First-principles data

PBEsol run on orthorhombic calcium fluoride finished: average volume per atom = 12.2 Å³/atom [expt.: CaF2 (Fm-3m): volume 13.58 Å³/atom (diffraction)]
PBE run on tetragonal HfPbO4 [No. 115] finished: average volume per atom = 12.5 Å³/atom
SevenNet-0 (machine-learned potential) run on trigonal Al6N5Sb [No. 156] finished: average volume per atom = 13.1 Å³/atom
GFN1-xTB (tight binding) run on trigonal Mo2S3Se [No. 156], under biaxial strain of -1.5% in the (0001) plane (remark: doubtful: it relaxed to a cell whose proportions differ from the given one's by over 8%) finished: average volume per atom = 18.0 Å³/atom
PBEsol run on monoclinic TiW2NbO8 [No. 10], under biaxial strain of +2% in the (010) plane finished: average volume per atom = 11.3 Å³/atom
PBEsol run on hexagonal Al5C3N [No. 194], -2% strain applied along the [0001] axis finished: average volume per atom = 11.0 Å³/atom [expt.: unstrained Al5C3N (P63mc): volume 11.22 Å³/atom (diffraction)]
PET-OMAD-S (machine-learned potential) run on tetragonal Ti2NbC2N [No. 107], -4.5% strain applied along the [100] axis finished: average volume per atom = 9.9 Å³/atom
MACE-MPA-0 (machine-learned potential) run on orthorhombic CeNi4Pb [No. 65] finished: average volume per atom = 16.2 Å³/atom
PET-MAD-S 1.6+D3(BJ) (machine-learned potential) run on orthorhombic InAlN2 [No. 33] finished: average volume per atom = 12.6 Å³/atom
r2SCAN+rVV10 run on trigonal PbGeSe3 [No. 156], under biaxial strain of +1.5% in the (0001) plane (remark: doubtful: it relaxed to a cell whose proportions differ from the given one's by over 8%) finished: average volume per atom = 25.2 Å³/atom
PBEsol run on cubic Ba2SnPbO6 [No. 225], under biaxial strain of +1.6% in the (110) plane finished: average volume per atom = 15.1 Å³/atom
WC run on tetragonal RuNiCuAl [No. 99], +1% strain applied along the [001] axis finished: average volume per atom = 12.2 Å³/atom
rigid-ion Morse (force field) run on orthorhombic SnGe3O8 [No. 65] finished: average volume per atom = 10.0 Å³/atom
PBE run on rhombohedral BaHfH6 [No. 166] finished: average volume per atom = 9.2 Å³/atom
r2SCAN+rVV10 run on tetragonal PbSnO2 [No. 99], under biaxial strain of +1.2% in the (001) plane finished: average volume per atom = 18.3 Å³/atom
WC run on 2H-CuGaO2 [P63/mmc] finished: average volume per atom = 11.1 Å³/atom [expt.: CuGaO2 (R-3m): volume 11.32 Å³/atom (diffraction)]
PW91 run on 3C-silicon carbide, under biaxial strain of +0.5% in the (001) plane finished: average volume per atom = 10.6 Å³/atom [expt.: unstrained SiC (F-43m): volume 10.35 Å³/atom (diffraction)]
rev-vdW-DF2 run on hexagonal NbReS2Se2 [No. 187] finished: average volume per atom = 19.2 Å³/atom
SevenNet-l3i5 (machine-learned potential) run on orthorhombic lead palladium oxide [No. 74] finished: average volume per atom = 16.0 Å³/atom [expt.: volume 15.05 Å³/atom (diffraction)]
PBEsol run on orthorhombic NaCdSb [No. 62] finished: average volume per atom = 26.3 Å³/atom
PBE run on alpha-nickel monosulfide [No. 194] finished: average volume per atom = 13.4 Å³/atom [expt.: volume 13.60 Å³/atom (diffraction)]
PBEsol+D3 run on Ba2OTe [P3m1], at 1.5 GPa finished: average volume per atom = 35.1 Å³/atom [expt.: Ba2OTe (P4/nmm) at ambient pressure: volume 31.49 Å³/atom (200 K, diffraction)]
GFN1-xTB (tight binding) run on α-silicon nitride [No. 159], under biaxial strain of +2.4% in the (0001) plane finished: average volume per atom = 11.8 Å³/atom [expt.: unstrained Si3N4 (P31c): volume 10.49 Å³/atom (diffraction)]
WC run on orthorhombic BaSrPb2O6 [No. 44] finished: average volume per atom = 15.7 Å³/atom
PBE run on hexagonal Ta2CrN3 [No. 189] finished: average volume per atom = 10.8 Å³/atom
CHGNet 0.3.0 (machine-learned potential) run on spinel cadmium chromium selenide, +1% strain applied along the [111] axis finished: average volume per atom = 23.0 Å³/atom [expt.: unstrained CdCr2Se4 (Fd-3m): volume 22.12 Å³/atom (diffraction)]
PBE run on trigonal PbCdSe2 [No. 156] finished: average volume per atom = 34.7 Å³/atom
PBE run on rhombohedral MgIrP2 [No. 160], under 3 GPa pressure finished: average volume per atom = 20.3 Å³/atom
PET-MAD-S 1.6 (machine-learned potential) run on orthorhombic HfZrSe4 [No. 65], under 4 GPa pressure finished: average volume per atom = 24.9 Å³/atom
PBE run on O3-type sodium cobalt oxide, under 20 GPa pressure finished: average volume per atom = 8.6 Å³/atom
PBEsol run on rocksalt lithium chloride, under biaxial strain of +1% in the (111) plane finished: average volume per atom = 16.4 Å³/atom [expt.: unstrained LiCl (Fm-3m): volume 17.00 Å³/atom (diffraction)]
PBEsol run on rhombohedral Sr2Cl2BrI [No. 160], under biaxial strain of +2.4% in the (0001) plane finished: average volume per atom = 33.8 Å³/atom